Sn4Ge3Si5 (space group Cm), at 4 GPa by DFT-PBE => volume 26.1 Å³/atom
ReSSe (space group P$\bar{3}$m1), +1% (0001) biaxial strain by r²SCAN+D3(BJ) => volume 18.9 Å³/atom
Si$_2$CGe (space group P$\bar{4}$m2) by DFT-PBEsol => volume 14.9 Å³/atom
Ge3SSeTe (space group Imm2) by revPBE => volume 25.5 Å³/atom
Ca$_2$AsF (space group R$\bar{3}$m) by PET-MAD-S 1.6 (machine-learned potential) => volume 21.6 Å³/atom
Mg$_4$Zn$_3$O$_7$ (magnesium zinc oxide) (space group Imm2) by MACE-MPA-0+D3(BJ) (machine-learned potential) => volume 9.6 Å³/atom
BaSnF6 (barium hexafluorostannate) (space group No. 10) by DFT-PBE => volume 16.9 Å³/atom
zinc-blende indium phosphide by SCAN => volume 25.4 Å³/atom; vs expt.: volume = 25.03 Å³/atom (diffraction)
B$_3$AlN$_2$Sb$_2$ (space group P3m1) by MACE-MPA-0 (machine-learned potential) => volume 13.1 Å³/atom
NbCu intermetallic (space group P$\bar{6}$m2) by DFT-PBE => volume 15.7 Å³/atom
GeSi$_5$ (space group P2/m), external pressure of 2 GPa by DFT-PBEsol => volume 20.0 Å³/atom
GaAlNP (space group P3m1) by DFT (LDA) => volume 15.2 Å³/atom
MnIr$_3$ intermetallic (space group Cmcm), -1% (001) biaxial strain by PET-OMat-S (machine-learned potential) => volume 13.6 Å³/atom
Li$_2$CuN (lithium copper nitride) (space group P3m1), uniaxial strain ∥ [11$\bar{2}$0]: +1.5% by PET-MAD-S 1.6 (machine-learned potential) => volume 10.8 Å³/atom
Nb (space group Fm-3m) by DFT-PBE => volume 18.7 Å³/atom; vs expt.: Nb (Im-3m): volume = 18.56 Å³/atom (diffraction)
Pb2HfNbO6 (lead hafnium niobium oxide) (space group P4/mmm) by PET-OMAD-S (machine-learned potential) => volume 13.5 Å³/atom
Ba$_2$ZrTiO$_6$ (barium zirconium titanium oxide) (space group P4/mmm), uniaxial strain ∥ [001]: -1.6% by DFT-PBE => volume 14.0 Å³/atom
Mg$_3$CdO$_4$ (magnesium cadmium oxide) (space group Pm$\bar{3}$m), +1% (110) biaxial strain by rev-vdW-DF2 => volume 10.9 Å³/atom
VW4Si10 (space group I4/mmm), at 8 GPa by PET-OMat-S (machine-learned potential) => volume 13.0 Å³/atom
IrTe$_2$ (iridium ditelluride) (space group P$\bar{3}$m1), +2% (0001) biaxial strain by PBE+D3(BJ) => volume 24.2 Å³/atom; vs expt.: unstrained IrTe2 (C2): volume = 23.77 Å³/atom (100 K, diffraction)
fcc titanium by DFT-PBE => volume 17.3 Å³/atom; vs expt.: Ti (P63/mmc): volume = 17.66 Å³/atom (diffraction)
SnGeO$_4$ (space group Cmmm) by DFT-r2SCAN => volume 10.7 Å³/atom
Al2O3 (space group Pna21), +1.2% biaxial strain in the (010) plane by DFT-r2SCAN => volume 9.1 Å³/atom; vs expt.: unstrained Al2O3 (Pna21): volume = 9.03 Å³/atom (diffraction)
CoPdTe4 (space group P2/m), -1.6% biaxial strain in the (001) plane by DFT (LDA) => volume 21.8 Å³/atom
Pb$_2$In intermetallic (space group I4/mmm) by MACE-MPA-0 (machine-learned potential) => volume 30.3 Å³/atom
MnCoPtNi$_5$ intermetallic (space group Pmmm), -1.5% (001) biaxial strain by DFT-PBE => volume 11.6 Å³/atom
Co3NiSi8 (space group C2/m), +1% biaxial strain in the (001) plane by DFT-PBEsol => volume 12.7 Å³/atom
MnPtNi$_2$ intermetallic (space group R$\bar{3}$m) by vdW-DF (remark: not the ground state) => volume 13.6 Å³/atom
Mo (space group Im-3m) by LAK => volume 16.3 Å³/atom; vs expt.: volume = 15.59 Å³/atom (diffraction)
MgZnO$_2$ (magnesium zinc oxide) (space group Cm) by MACE-MPA-0 (machine-learned potential) => volume 12.3 Å³/atom
Ba4SrZr5O15 (space group Cmmm), +2.25% biaxial strain in the (001) plane by PET-MAD-S 1.6 (machine-learned potential) => volume 15.2 Å³/atom
In$_5$AlP$_4$As$_2$ (space group Cm) by PET-MAD-S 1.6 (machine-learned potential) => volume 25.7 Å³/atom